Calculated properties

Compound	Symmetry	System	Method	Result	measured
SiTaTi	Fmmm	-	r²SCAN	shear modulus 128 GPa; Young's modulus 314 GPa	-
H48Mn8Na7Sr8Tl	Imm2	-	r²SCAN	maximum local magnetic moment 1.56 μB; magnetization 0.17 T; FM stabilisation energy against the most favourable competing order -4 meV per magnetic atom	-
CuGa5Rh6	Cmmm	-	r²SCAN	theoretical density 10.68 g/cm³; E_compound − E_competing phases -14 meV/atom; cohesion energy 4.90 eV atom⁻¹; density of states at the Fermi energy 0.24 per eV per atom	-
ordered Ba0.5Ca0.5Sn	Cmcm	-	r²SCAN	atomic volume 34.3 Å³ per atom	-
Be8Sb15Si8Te	C2	-	HSEsol	net magnetic moment μ 0.00 μB per atom	-
KSbSn	P63mc	(10-10) surface plane	the study of adsorption in HSE06+D4 (starting from r²SCAN+rVV10's structures)	adsorption energy E_ads of CO calculated using HSE06 with the D4 dispersion correction -0.24 eV	-
La2Ni2Zn	Immm	-	r²SCAN	shear modulus 20 GPa; Young's modulus 54 GPa	-
monoclinic Te2V	C2/m	(20-1) surface plane	r²SCAN+rVV10	vacuum work function 5.18 eV	Te2V (P-3m1): work function = 4.7 eV (film, 1 layer, (001) face, 300 K, synchrotron photoemission)
IrTa2V	Fm-3m	-	r²SCAN	net magnetic moment μ 0.00 μB per atom	-
Y5Rh2Te2	Cmce	(100) surface	r²SCAN	surface energy σ 0.44 J/m²	-
BaNi10P6	Pnma	-	r²SCAN	theoretical density 6.74 g/cm³; E_compound − E_competing phases 5 meV/atom; cohesion energy 4.74 eV atom⁻¹; density of states at the Fermi energy 0.50 per eV per atom	-
N4Nb2Zr	Cmcm	-	r²SCAN	surface energy of the most stable facet and termination in the N-rich limit 1.11 J/m²; work function of the most stable termination of the lowest-energy surface in the N-rich limit 3.93 eV	-
CaN2Zr	R-3m	-	r²SCAN	atomic volume 13.3 Å³ per atom	-
Cu3Pt	C2/m	-	r²SCAN	net magnetic moment μ 0.00 μB per atom	-
Ba3Ge5	Cmcm	compare: mixture	GGA-PBEsol	volume V from the PBE functional revised for solids (PBEsol) 27.76 Å³ per atom; PBEsol formation enthalpy ΔHf at 0 K -0.619 eV atom⁻¹	-
MoNbO4	Cmmm	(010) surface plane	r²SCAN+U+rVV10	semilocal electron affinity χ = E_vac − EC 4.63 eV; semilocal IP 5.43 eV	-